Calculated properties

Q: What does r²SCAN give for Zr₂PdAuGa₂ in P-3m1 (P-3m1 order with 25% unlike pairs)?
A: The electronic density of states near the Fermi level (within about 0.4 eV) is 0.507 states/eV per atom.

Q: What does r²SCAN give for Mo₆MnFeAl₄C₄ in Cm (+2.4% uniaxial strain along [010])?
A: The electronic density of states near the Fermi level (within about 0.4 eV) is 0.455 states/eV per atom, the spin polarization near EF is -17.89 %, the highest spin magnetic moment among all atomic sites is 2.277 Bohr magnetons, the strain-induced change in total energy is 6.039 meV/atom and the uniaxial tensile stress (negative in compression) is 6.149 GPa.

Q: What does r²SCAN-L give for TaW2ReS8 in Cm?
A: The electronic density of states near the Fermi level (within about 0.4 eV) is 0.355 states/eV per atom.

Task: estimate the vdW-DF-cx result for Y₃Ni₄Ge₄ in Immm.
Answer: electronic density of states near the Fermi level (within about 0.4 eV) 0.615 states/eV per atom

Task: estimate the MVS result for CrPt₃ in I4/mmm (spins alternating (001) planes).
Answer: electronic density of states near the Fermi level (within about 0.4 eV) 0.878 states/eV per atom and highest spin magnetic moment among all atomic sites 3.357 Bohr magnetons
In experiments on CrPt3 (Pm-3m), the ordered moment is 2.88 μB (for Cr, polarized neutron diffraction).

Task: estimate the GGA-PBEsol result for Sc₂Ni₁₁AuIn₂ in I4/mmm.
Answer: electronic density of states near the Fermi level (within about 0.4 eV) 1.020 states/eV per atom, spin polarization near EF -16.94 % and highest spin magnetic moment among all atomic sites 0.187 Bohr magnetons

Task: estimate the PBEsol+U result for La₆InSe₈ in Fm-3m.
Answer: electronic density of states near the Fermi level (within about 0.4 eV) 0.409 states/eV per atom

Task: estimate the HSE result for ordered YAs₀.₅Sb₀.₅ in P-3m1.
Answer: electronic density of states near the Fermi level (within about 0.4 eV) 0.112 states/eV per atom

Task: estimate the HSE result for Sc₈SnP₆ in R-3 (at 1.5 GPa).
Answer: electronic density of states near the Fermi level (within about 0.4 eV) 0.412 states/eV per atom

Task: estimate the r²SCAN result for YCrB4 in Cmmm.
Answer: electronic density of states near the Fermi level (within about 0.4 eV) 0.189 states/eV per atom

Task: estimate the r²SCAN-L result for LaFeNb₂O₇Cl in P4/mmm.
Answer: electronic density of states near the Fermi level (within about 0.4 eV) 0.126 states/eV per atom, spin polarization near EF -71.36 % and highest spin magnetic moment among all atomic sites 3.579 Bohr magnetons

Task: estimate the r²SCAN result for MoGa in I4₁/amd.
Answer: electronic density of states near the Fermi level (within about 0.4 eV) 0.652 states/eV per atom

Task: estimate the TM result for Pd3Ga7 in Im-3m (remark: doubtful).
Answer: electronic density of states near the Fermi level (within about 0.4 eV) 0.271 states/eV per atom

Q: What does BEEF-vdW give for CrPt in Pmma (-2% biaxial strain in the (001) plane)?
A: The electronic density of states near the Fermi level (within about 0.4 eV) is 1.022 states/eV per atom and the highest spin magnetic moment among all atomic sites is 2.210 Bohr magnetons.
In the lab, unstrained CrPt (P4/mmm) shows an ordered moment of 2.24 μB (for Cr, neutron diffraction).

Task: estimate the BEEF-vdW result for Pd₂F₅ in C2/c.
Answer: electronic density of states near the Fermi level (within about 0.4 eV) 0.507 states/eV per atom

Q: What does HSE give for MnFe₈Pt₂Pd in Amm2 (remark: not the ground state; doubtful: the cells may differ in a second way, such as a distortion that only some of them made, so their differences needn't come from the stated change)?
A: The electronic density of states near the Fermi level (within about 0.4 eV) is 0.344 states/eV per atom.

Task: estimate the r²SCAN+rVV10 result for CaNi₂Sb₂O₄Se₂ in I4/mmm (-2.4% uniaxial strain along [110]).
Answer: electronic density of states near the Fermi level (within about 0.4 eV) 0.476 states/eV per atom, strain-induced change in total energy 5.563 meV/atom and uniaxial tensile stress (negative in compression) -4.301 GPa

Q: What does HSEsol give for Mo₂ReSnS₈ in Pmm2 (Pmm2 order with 0% unlike pairs)?
A: The electronic density of states near the Fermi level (within about 0.4 eV) is 0.057 states/eV per atom.

Q: What does rVV10 give for ordered TiS₀.₅Se₁.₅ in Pmm2 (on the lattice of V2SSe3) (remark: doubtful: the average over energy may be far from the value at the Fermi level itself, and can even change the other way)?
A: The electronic density of states near the Fermi level (within about 0.4 eV) is 0.465 states/eV per atom.

Q: What does HSE03 give for Mn₂AlB₂ MAB phase in Cmmm (spins parallel)?
A: The electronic density of states near the Fermi level (within about 0.4 eV) is 0.147 states/eV per atom, the spin polarization near EF is 55.02 % and the highest spin magnetic moment among all atomic sites is 0.598 Bohr magnetons.
Measurements on Mn2AlB2 (Cmmm) find an ordered moment of 0.71 μB (for Mn, at 1.6 K, by neutron diffraction).

Q: What does rev-vdW-DF2 give for 4H(b)-TaSe₂ (+2.4% biaxial strain in the (10-10) plane, other dimensions held)?
A: The electronic density of states near the Fermi level (within about 0.4 eV) is 0.571 states/eV per atom, the strain-induced change in total energy is 7.285 meV/atom and the direction-averaged in-plane stress σip (positive for tension) is 2.205 GPa.

Q: What does r²SCAN+rVV10 give for CrMoP₂ in P-6m2 (P-6m2 order with 12% unlike pairs)?
A: The electronic density of states near the Fermi level (within about 0.4 eV) is 0.494 states/eV per atom.

Q: What does optB88-vdW give for Th3P4-type La₃Te₄?
A: The electronic density of states near the Fermi level (within about 0.4 eV) is 0.878 states/eV per atom.

Task: estimate the GGA-PBEsol result for Ta₅Fe in Cmmm (spins ferromagnetic).
Answer: electronic density of states near the Fermi level (within about 0.4 eV) 0.928 states/eV per atom, spin polarization near EF 2.81 % and highest spin magnetic moment among all atomic sites 0.369 Bohr magnetons